First-principles data

Formula & Symmetry & System & observed & Method & Bulk modulus [GPa] \\
\hline
orthorhombic ordered Sc0.8In0.2N & Immm & - & - & DFT-PBEsol & 206 \\
HfNb2Mo3N6 & P3m1 & - & - & PET-MAD-S 1.6 (machine-learned potential) & 295 \\
cubic ZrBaO3 & Pm-3m & - & - & DFT-PBE & 149 \\
trigonal Al2Ga4SbAs5 & P3m1 & - & - & GFN1-xTB (tight binding) & 59 \\
monoclinic SnZnO3 & C2/m & - & - & rigid-ion Morse (force field) & 149 \\
HfZr2N3 & C2/m & - & - & SevenNet-0 (machine-learned potential) & 268 \\
HfC & Fm-3m & on the lattice of TaC & unstrained HfC (Fm-3m): bulk modulus = 241 GPa (298 K) & DFT-PBE & 366 \\
gamma-TiAl & P4/mmm & - & TiAl (γ, P4/mmm): bulk modulus = 111 GPa & DFT-r2SCAN & 120 \\
cubic Co2P & Fm-3m & on the lattice of Ir2P & - & DFT-PBEsol & 56 \\
trigonal AlCuPt & P3m1 & - & - & DFT-PBEsol & 169 \\
tetragonal ordered Zn0.5Hg0.5S & P-4m2 & - & - & Stillinger-Weber (force field) & 77 \\
orthorhombic Zn2PdRu & Pmm2 & - & - & PET-MAD-S 1.6 (machine-learned potential) & 161 \\
monoclinic AlIn4BPAs5 & Cm & - & - & PET-MAD-S 1.6 (machine-learned potential) & 65 \\
rock-salt SnAs & - & - & - & PET-OMat-S (machine-learned potential) & 66 \\
trigonal ZnNiGe2 & P-3m1 & - & - & DFT-PBEsol & 101 \\
Na3As & P63/mmc & - & bulk modulus = 24.5 GPa (α) & PET-OMat-S (machine-learned potential) & 21 \\
niningerite (MgS) & - & - & bulk modulus = 78.9 GPa (powder, high-pressure equation of state) & PBE+SOC & 75 \\
Cd5SSe4 & R3m & - & - & DFT-PBEsol & 54 \\
wurtzite ZnS & P63mc & - & bulk modulus = 76 GPa (single crystal) & DFT-PBE & 68 \\
rock-salt ZrC & - & - & bulk modulus = 223 GPa (cubic, 293 K, polycrystal average from single-crystal data) & DFT-PBEsol & 237 \\
Sn2CGe & P-4m2 & - & - & DFT-PBEsol & 78 \\
orthorhombic NbTaCN & Pmm2 & - & - & PET-OMat-S (machine-learned potential) & 301 \\
orthorhombic ordered Sn0.5Ge0.5O2 & Cmmm & - & - & DFT-PBE & 188 \\
ε-FeSi & - & - & bulk modulus = 168.9 GPa (ultrasonic interferometry with synchrotron X-rays) & DFT-PBE & 218 \\
cubic ordered Ta0.5Nb0.5W & F-43m & - & - & DFT-PBEsol & 259 \\
TaMo & Pm-3m & - & - & PET-MAD-S 1.6 (machine-learned potential) & 183 \\
Ga4As3Sb & Amm2 & - & - & DFT-PBEsol & 64 \\
orthorhombic Mo2W2Nb3 & Fmm2 & - & - & PET-OMat-S (machine-learned potential) & 220 \\
cubic AgLa & Pm-3m & - & bulk modulus = 48.9 GPa (270 K, from measured elastic constants) & DFT-PBEsol & 58 \\
cubic Mo & Im-3m & - & bulk modulus = 261 GPa (293 K) & DFT-PBEsol & 279 \\
cubic SnRbF3 & Pm-3m & - & - & DFT-PBEsol & 45 \\
rhombohedral VTa4C5 & R-3m & - & - & PET-OMat-S (machine-learned potential) & 308 \\